Computed values

Ir3Ca2Si in R-3m by r2SCAN meta-GGA -> net spin moment 0.0 μB/atom
LaRh3Si2 in Imma by r2SCAN meta-GGA -> ΔHf -1.1 eV/atom
ZrIrSn in P-62m by r2SCAN meta-GGA -> ΔHf -0.8 eV/atom
ZrS2Cl2 in P21/c by HSE06+D3 -> ΔHf -1.4 eV/atom
Sn2Ni6GeSi in P-6m2 by r2SCAN meta-GGA -> net spin moment 0.0 μB/atom
ordered Mg0.5Zn0.5O in P3121 by DD-r2SCANH with spin-orbit coupling -> calculated band gap 5.2 eV [experimental value: Mg0.5Zn0.5O (alloy, P63mc): band gap 4.5 eV (film)]
AuKS2 in P4/mbm by r2SCAN+rVV10 -> net spin moment 0.0 μB/atom
VNaTeO6 in P-421m by r2SCAN+U -> cell volume per atom 12 Å³ per atom
HfGeO4 in I41/amd by r2SCAN meta-GGA -> net spin moment 0.0 μB/atom
Ru2EuP2 in I4/mmm, face: (0 0 1) by r2SCAN, with faces that a learned potential relaxed and DFT didn't -> E_f (5 nm NP, from slabs relaxed by MLIP, not DFT) -0.851 eV/atom
TbNi3CuIn in R3m by r2SCAN meta-GGA -> volumetric mass density 9.80 g/cm³, signed distance to the hull of all other phases (positive above) 14 meV atom⁻¹, density of states at the Fermi energy 0.73 per eV per atom
CuSr2O2Br in R-3m, (10-14) surface by r2SCAN+rVV10 -> surface energy 0.6 J/m^2